First-principles data

| Compound | Space group | Case | Theory | Remark | Result | experiment |
|---|---|---|---|---|---|---|
| Cr2AlB2 | Cmmm | - | r²SCAN | - | a 2.909 angstrom; lattice parameter b 10.99 angstrom; lattice parameter c 2.914 angstrom | a = 2.939, b = 11.06, c = 2.971 Å (powder X-ray diffraction, on the paper's own axes) |
| SnInAu2Ba(110) surface | P4/nmm, tetragonal | 4.9 Å film | HSE06 | - | calculated band gap 0.0 eV | - |
| ordered CdS0.25Te0.75 | Pmm2, orthorhombic | antimony replacing tellurium (site 2 of 2), 1 in 12 | PET-OMAD-S+D3(BJ) (machine-learned potential) | - | substitutional energy 1.4 eV | - |
| Al3Au2RhZrHf2 | Amm2, orthorhombic | - | r²SCAN | - | density of electronic states g(E) within roughly 0.4 eV on either side of the Fermi level 0.476 states/eV per atom | - |
| LaLu3W6O24 | P1 | - | PBEsol | - | E_onset (α = 10 μm⁻¹) 3.937 eV; optical reflectivity at a wavelength of 589 nm 16.50 %; n at 589 nm 2.368; extinction coefficient at 589 nm 0.000; n at 193 nm 2.174; extinction coefficient at 193 nm 1.029 | - |
| LaRhNiSnAs | P4/nmm | neutral As-on-Rh antisite, 30-atom cell, from the pure elements | HSE06 | doubtful: it includes the strain energy of another functional's geometry | defect formation enthalpy ΔH_f 1.1 eV | - |
| TiNb4Mo5 | P4/mmm | (110) surface, 6.8 Å film | HSE06 | doubtful: it includes the strain energy of another functional's geometry | specific surface energy 2.8 J/m^2 | - |
| In2Pd4Ca(100) surface | P4_2/mnm, tetragonal | 11.7 Å film | PBEsol | - | density of electronic states g(E) within roughly 0.2 eV on either side of the Fermi level 0.424 states/eV per atom | - |